Simulation summary

Q: What does OFR2 give for anti-ReO3 Cu₃N (uniaxially strained by +3% along [111])?
A: The volume is 13.6 Å^3/atom.
Measurements on unstrained Cu3N (Pm-3m) find a volume of 13.87 Å³/atom (diffraction).

Task: estimate the PET-OMat-S (machine-learned potential) result for AlNiCoTi (F4̄3m, cubic).
Answer: volume 12.6 Å^3/atom

Task: estimate the DFT (LDA) result for AlY₃C (Pm3̄m, cubic).
Answer: volume 22.1 Å^3/atom

Q: What does vdW-DF give for hexagonal RuZrP?
A: The volume is 16.0 Å^3/atom.

Task: estimate the SevenNet-l3i5+D3(BJ) (machine-learned potential) result for YFClI (R3m, rhombohedral).
Answer: volume 24.5 Å^3/atom

Q: What does GFN1-xTB (tight binding) give for Ga2Al2P3Sb (Amm2)?
A: The volume is 22.9 Å^3/atom.

Task: estimate the DFT-PBEsol result for Hg₂CdMgSe₄ (I4̄2m, tetragonal).
Answer: volume 28.0 Å^3/atom

Task: estimate the rev-vdW-DF2 result for Sn₂Ni₂ScLa (P3̄m1, trigonal).
Answer: volume 20.7 Å^3/atom

Task: estimate the PET-OMat-S (machine-learned potential) result for Zr2PdSi2 (C2/m).
Answer: volume 17.2 Å^3/atom

Q: What does r²SCAN+D4 give for Ga₅N₃As₂ (R3m, rhombohedral)?
A: The volume is 15.3 Å^3/atom.

Q: What does MACE-MPA-0 (machine-learned potential) give for TiSiO₄ (F4̄3m, cubic)?
A: The volume is 20.9 Å^3/atom.

Q: What does r²SCAN+D3(BJ) give for BiZnI (Cmcm, orthorhombic) (uniaxially strained by -0.8% along [001])?
A: The volume is 35.7 Å^3/atom.